| compound | space group | theory | atomic volume [Å3/atom] | measured |
|---|---|---|---|---|
| orthorhombic Sc<sub>3</sub>InO<sub>2</sub> | Pmmn | r2SCAN | 18 | - |
| orthorhombic NaMnAsO<sub>4</sub> | Pnma | r²SCAN+rVV10 | 13 | volume 12.76 Å³/atom (diffraction) |
| rock-salt PbSe | Fm-3m | r²SCAN+rVV10 | 29 | volume 28.45 Å³/atom (120 K, diffraction) |
| cubic LiNiRuSi | F-43m | r2SCAN | 11 | - |
| orthorhombic Tb<sub>2</sub>Ni<sub>2</sub>Zn | Immm | r2SCAN | 18 | - |
| cubic Y<sub>4</sub>Si<sub>3</sub> | I-43d | LDA | 23 | - |
| Sr2GeN2 | P42/mbc | r2SCAN | 19 | volume 18.74 Å³/atom (diffraction) |
| ScTiSe4 | P2/m | optB86b-vdW | 23 | - |